DFT results

GFN1-xTB (tight binding) run on AlB₅N₃P₃ (Amm2) finished: V/N = 13.4 Å³/atom
DFT-r2SCAN run on CoS (cobalt monosulfide) (P4₂/mmc) finished: mass density = 5.132 g/cc, ⟨dNN⟩ = 2.177 Å, unit-cell parameter a = 3.106 Å, c = 6.105 Å, average distance from the S site to its 4 nearest neighbors = 2.177 Å [experimental value: CoS (phase not stated): density = 5.45 g/cm³ (described as amorphous powder)]
MACE-MPA-0 (machine-learned potential) run on CuNi₆Ru (P4/mmm) finished: stiffness matrix element C44 = 125.1 GPa, VRH Poisson's ratio = 0.298, polycrystalline P-wave velocity = 5.834 km/s, polycrystalline transverse sound velocity = 3.130 km/s, Debye temperature ΘD from the average sound velocity = 461.2 K
DFT-PBEsol run on GaTi₄C₃ MAX phase, -1% biaxial strain in the (0001) plane finished: V/N = 11.5 Å³/atom
DFT-r2SCAN run on Gd₃MgO (R3̄m) finished: calculated band gap = 0.00 eV
DFT (LDA) run on Ni₂CoW (I4/mmm) (remark: doubtful: the average over energy may be far from the value at the Fermi level itself, and can even change the other way) finished: density of states within about 0.2 eV of the Fermi energy = 0.763 states/eV per atom
DFT-r2SCAN run on AgAu₆Nb (C2/m), -2.4% uniaxial strain along [001] finished: unit-cell parameter a = 9.097 Å, b = 4.191 Å, c = 8.154 Å, mass density = 16.50 g/cc, ⟨dNN⟩ = 2.853 Å, shortest Ag–neighbor distance in the first coordination shell = 2.886 Å
DFT-r2SCAN run on TlU₂Se₆ (Immm), +2.4% biaxial strain in the (001) plane (remark: doubtful) finished: energy relative to the unstrained structure = 8.776 meV atom⁻¹, mean in-plane stress σ∥ (positive = tensile) = 2.086 GPa
PBEsol+DMFT run on MnAl (manganese aluminum) (P4/mmm), +1.5% uniaxial strain along [110] finished: maximum PM-phase persistent d-shell moment = 2.254 μ_B, largest instantaneous d-electron local moment = 2.751 μ_B
DFT-HSE06 run on CsKRhF6 (P3m1), +3% shear strain between [0001] and [1-100] finished: magnetization M = 0.11 μB per atom
r²SCAN+D3(BJ) run on C₂H₆Cl₅TaS (Cmc2₁) (remark: doubtful) finished: hole eff. mass (directional harmonic avg.) = 6.702 m₀
DFT-HSE06 run on AlMo₃C₂ (P6₃/mmc) finished: stiffness matrix element C33 = 390.2 GPa, stiffness matrix element C44 = 109.8 GPa, VRH Poisson's ratio = 0.299, polycrystalline P-wave velocity = 7.139 km/s, polycrystalline transverse sound velocity = 3.823 km/s, Debye temperature ΘD from the average sound velocity = 552.1 K
r²SCAN+rVV10 run on VHf₂S₂Se₄ (P3̄m1) finished: V/N = 22.7 Å³/atom
RPA@r²SCAN run on SnSrSe₂ (Cm) finished: E_form = -1.39 eV/atom
DFT-PBEsol run on WO₃ (tungsten(VI) oxide) (P4̄2₁m) finished: V/N = 13.9 Å³/atom [experimental value: WO3 (P21/c): volume = 13.22 Å³/atom (diffraction)]
r²SCAN+D3(BJ) run on PtSeTe (P6₃mc) finished: density of states within about 0.2 eV of the Fermi energy = 0.548 states/eV per atom